rhombohedral LaAlO3 [R-3c], +0.8% uniaxial strain along [1-100] | DFT (PBE) | volume 11.3 Å³ per atom [measured: unstrained LaAlO3 (R-3c): volume = 11.05 Å³/atom (diffraction)]